First-principles data

HSE06 predicts that cubic V6PtAl [#200] (remark: doubtful: it includes the strain energy of another functional's geometry) has a formation enthalpy of -0.40 eV atom⁻¹. When HAlSO5 (C2/c) is measured, a = 7.111, b = 7.031, c = 7.009 Å (single crystal, single-crystal X-ray diffraction, on the paper's own axes). HSE06 gives monoclinic HAlSO5 [#15] an a-axis lattice constant of 7.087 Å, a lattice constant b of 7.126 Å, a unit-cell edge length c of 7.007 Å, a crystal density of 3.005 g/cc, a mean NN distance of 1.383 Å and an angle β between the conventional lattice vectors a and c of 119.0 °. MACE-MPA-0 (machine-learned potential) predicts that orthorhombic VRu5 [#65] has an average volume per atom of 13.9 Å³ per atom. PBEsol predicts that tetragonal Cs2CrOBr5 [#107] has a magnetic moment of 0.11 μ_B/atom. PBEsol+DMFT gives Ir4Ni5 [I4/mmm] a largest long-lived d-shell local moment in the paramagnetic state of 0.432 Bohr magnetons, a max. d-shell μ_inst of 1.058 Bohr magnetons and a quasiparticle mass enhancement factor m*/mb of 1.585. r2SCAN+D3(BJ) predicts that thiourea (CH4N2S) phase VI [Pnma] (at 3 GPa) has a directional harmonic mean hole mass ⟨1/mh*⟩⁻¹ of 1.610 m₀. PBEsol predicts that V2GaSi [P63/mmc] has a density of states within about 0.2 eV of the Fermi energy of 0.861 states/eV per atom. HSE06 gives tetragonal ordered Hg0.2Mg0.8S [#82] (+1.5% [110] uniaxial strain) an average volume per atom of 23.3 Å³ per atom.